In experiments on MnSn(BO3)2 (R-3), the saturation moment per atom is 0.502 μB (powder, in a saturating field, 1.8 K, saturation magnetization in fields up to 14 T). With r²SCAN+U, we obtain for dolomite-type MnSn(BO3)2 a net spin moment of 0.00 μB/atom.

Calculations on MnFeGe (P-3m1) with r2SCAN meta-GGA yield a net spin moment of 0.56 μB/atom.

Calculations on Ba2PdZn (R3m) with rev-vdW-DF2 yield a net spin moment of 0.00 μB/atom.

With r²SCAN+rVV10, we obtain for Dy3TlS (Pnma) (remark: 4f moments left out; the magnetic order is undecided) a net spin moment of 0.16 μB/atom.

Calculations on Zr6PdBi2 (P-62m) with r2SCAN meta-GGA yield a net spin moment of 0.00 μB/atom.

Calculations on YAlN2 (Pna21) with r2SCAN meta-GGA yield a net spin moment of 0.00 μB/atom.

Calculations on Sr3Ac2Ge4 (P21/c) with r2SCAN meta-GGA yield a net spin moment of 0.00 μB/atom.

Calculations on Sc4Os7Ge6 (Im-3m) with r2SCAN meta-GGA (remark: the magnetic order is undecided) yield a net spin moment of 0.09 μB/atom.

Calculations on YIn (Cmcm) with r2SCAN meta-GGA (remark: the magnetic order is undecided) yield a net spin moment of 0.10 μB/atom.

With r²SCAN+U, we obtain for Rb4V2O7 (C2/m) a net spin moment of 0.00 μB/atom.

With HSE06+D3, we obtain for CIF3 (Cmce) a net spin moment of 0.00 μB/atom.

Calculations on HfFeCo4 (F-43m) with r2SCAN meta-GGA yield a net spin moment of 1.46 μB/atom.

Calculations on MgV3O9 (C2/c) with r²SCAN+U yield a net spin moment of 0.08 μB/atom.

Calculations on GaSiO3 (P-31m) with HSE06 hybrid DFT yield a net spin moment of 0.00 μB/atom.

With r2SCAN meta-GGA, we obtain for Ti3Sn2O10 (P-421m) a net spin moment of 0.00 μB/atom.

Calculations on Y2FeCo2 (Immm) with r2SCAN meta-GGA yield a net spin moment of 0.00 μB/atom.

Calculations on Al2V4O9 (P-3c1) with r2SCAN meta-GGA (remark: the magnetic order is undecided) yield a net spin moment of 0.00 μB/atom.

Calculations on Mg4Pt2GaGe (P-4m2) with r2SCAN meta-GGA yield a net spin moment of 0.00 μB/atom.

Calculations on Sr6CaSn(BO3)6 (R-3) with HSE06 hybrid DFT yield a net spin moment of 0.00 μB/atom.

Calculations on Ta10Al6B (P-31m) with r2SCAN meta-GGA yield a net spin moment of 0.00 μB/atom.

With r²SCAN+rVV10, we obtain for Na2DyCl5 (Pnma) (remark: 4f moments left out) a net spin moment of 0.00 μB/atom.

Calculations on Na5Ag2Tl5 (R-3m) with r2SCAN meta-GGA yield a net spin moment of 0.00 μB/atom.

Calculations on La4B2N5 (C2/m) with optB86b-vdW yield a net spin moment of 0.00 μB/atom.

Calculations on antiperovskite Er3AlC with r2SCAN meta-GGA (remark: 4f moments left out) yield a net spin moment of 0.00 μB/atom.

With r2SCAN meta-GGA, we obtain for RhCu4 (I4/m) a net spin moment of 0.00 μB/atom.

With r²SCAN+U, we obtain for Cu2Nb2O7 (P-1) (remark: the magnetic order is undecided) a net spin moment of 0.00 μB/atom.

With r2SCAN meta-GGA, we obtain for PrPt2 (Fd-3m) (remark: 4f moments left out) a net spin moment of 0.00 μB/atom.

With r2SCAN meta-GGA, we obtain for Pt5ZnGe (P4/mmm) a net spin moment of 0.00 μB/atom.

With r2SCAN meta-GGA, we obtain for LaIr6B4 (P6/mmm) a net spin moment of 0.00 μB/atom.

When Gd2Co7B3 (P6/mmm) is measured, the saturation moment per atom is 0.688 μB. Calculations on Gd2Co7B3 (P6/mmm) with r2SCAN meta-GGA (remark: the magnetic order is undecided) yield a net spin moment of 0.12 μB/atom.

With r2SCAN meta-GGA, we obtain for Ti3NbC4 (R-3m) a net spin moment of 0.00 μB/atom.

Calculations on hafnium indium carbide MAX phase with r²SCAN+rVV10 yield a net spin moment of 0.00 μB/atom.